Simulation summary

formula, symmetry, system, method, remark, result, measured
Cs2PdTeO6, P-3m1, -, GGA-PBEsol, -, computed E_g^dir 2.409 eV, -
CaAl2Te4, I422, "(1 0 0)-oriented surface, 16.0 Å thick film", HSE06 hybrid DFT, -, computed E_g^dir 2.391 eV, -
AlSiTe, R-3m, "two-dimensional (2D) nanosheet, 1 ML", HISS+SOC, -, computed E_g^dir 2.780 eV, -
Ba2MgH6, Fm-3m, "(1 1 1)-oriented surface, 4.6 Å thick film", HSE06 hybrid DFT, -, computed E_g^dir 4.054 eV, -
BeZn3Se4, R3m, "(11-20)-oriented surface, 5.8 Å thick film", HSE06 hybrid DFT, -, computed E_g^dir 3.186 eV, -
Pb4CdS5, I4/m, "(1 0 0)-oriented surface, 9.2 Å thick film", HISS, -, computed E_g^dir 2.404 eV, -
In3Al2P4As, Imm2, -, HISS, -, computed E_g^dir 2.408 eV, -
MgTl2SiSe4, I-42m, "(1 0 0)-oriented surface, 4.0 Å thick film", AM05, -, computed E_g^dir 1.107 eV, -
Ag2HgGeSSe3, Cm, "(0 1 0)-oriented surface, 4.1 Å thick film", HISS, -, computed E_g^dir 3.189 eV, -
Lu2CAt2, P-3m1, "sheet, 2 layers", rev-vdW-DF2, doubtful: the gap is so narrow that the bands may be crossed or inverted, computed E_g^dir 0.940 eV, -
Pb5SnS6, P2/m, -, HSE06 hybrid DFT, -, computed E_g^dir 0.488 eV, -
In2Ga4Te5Se, Cm, "two-dimensional (2D) nanosheet, 2 ML", rVV10, -, computed E_g^dir 1.001 eV, -
Rb2AgNbS4, -, "(010) thin film, thickness of about 14 Å, with substitution of the outermost S by Se", HISS+SOC, -, computed E_g^dir 2.630 eV, -
cubic Cs2HfBr6, -, "(1 1 1)-oriented surface, 18.7 Å thick film", HSE12s, -, computed E_g^dir 4.646 eV, -
Bi2O2Se, C2/c, "(1 0 0)-oriented surface, 4.1 Å thick film", HSE06 hybrid DFT, -, computed E_g^dir 2.736 eV, -
CuIrS2, R-3m, "(11-20)-oriented surface, 10.7 Å thick film", HSE06 hybrid DFT, -, computed E_g^dir 1.230 eV, -
MoTe2, P63mc, "sheet, 2 layers", rVV10, -, computed E_g^dir 1.002 eV, bulk MoTe2 (P63/mmc): smallest direct gap = 1.06 eV (spectroscopic ellipsometry)
ZrPt2S2Se4, Cm, "two-dimensional (2D) nanosheet, 1 ML", HSE06+D3, -, computed E_g^dir 1.822 eV, -
InAl4P3Sb2, R3m, "(11-20)-oriented surface, 6.2 Å thick film", HSE06 hybrid DFT, -, computed E_g^dir 0.808 eV, -
AgAlO2, I-42d, -, GGA-PBEsol, -, computed E_g^dir 0.774 eV, -
Ca2SnSe4, Pbam, -, TASK, -, computed E_g^dir 1.048 eV, -
Rb2PtH6, Fm-3m, "(1 1 0)-oriented surface, 6.0 Å thick film", sX-LDA, -, computed E_g^dir 4.561 eV, -
InSbTe3, Pnma, -, rVV10, -, computed E_g^dir 0.627 eV, -
In2AlAs2Sb, Cm, -, HSE06 hybrid DFT, -, computed E_g^dir 0.741 eV; directionally averaged hole effective mass (harmonic mean) 0.129 mₑ, -